Computed values

We ran DFT (PBEsol) on Fe₃Co₂NiGe₃ (Amm2, orthorhombic) and found that its formation energy is -0.14 eV/atom.
When Pb₃ZrTi₂O₉ (Pm, monoclinic) is calculated with TPSS (remark: doubtful: it includes the strain energy of another functional's geometry), the formation energy is -2.41 eV/atom.
When Sr₂CuS₂O (Immm, orthorhombic) is calculated with vdW-DF-C09, the formation energy is -1.90 eV/atom.
When B₂Al₈P₂Sb₇As (Pm, monoclinic) is calculated with DFT (PBEsol), the formation energy is -0.01 eV/atom.
We ran DFT (PBEsol) on Au₃SnSb₂ (I4/mmm, tetragonal) and found that its formation energy is -0.09 eV/atom.
When Ga₂Al₃As₃Sb₂ (Imm2, orthorhombic) is calculated with DFT (r2SCAN), the formation energy is -0.40 eV/atom.
When Y₃Ir₂RhZn₃ (P-62m, hexagonal) is calculated with PET-OMAD-S (machine-learned potential), the formation energy is -0.69 eV/atom.
We ran rev-vdW-DF2 on TaRhGe (Pnma) (remark: doubtful: it includes the strain energy of another functional's geometry) and found that its formation energy is -0.52 eV/atom.
When GeBi₂Te₄ (I-4m2, tetragonal) is calculated with DFT (PBEsol), the formation energy is -0.05 eV/atom. Experimentally, GeBi2Te4 (R-3m) has a formation enthalpy of -149.8 kJ/mol, or -0.2218 eV/atom (powder, 298 K, EMF of concentration cells).
When Cu₄Hg₂SnPbSe₈ (Imm2, orthorhombic) is calculated with optB88-vdW (remark: doubtful: it includes the strain energy of another functional's geometry), the formation energy is -0.18 eV/atom.
We ran DFT (r2SCAN) on Eu₅Pd₂ (C2/c, monoclinic) and found that its formation energy is -0.51 eV/atom.
When Cd₃Hg₂SeTe₄ (R3m, rhombohedral) is calculated with DFT (r2SCAN), the formation energy is -0.44 eV/atom.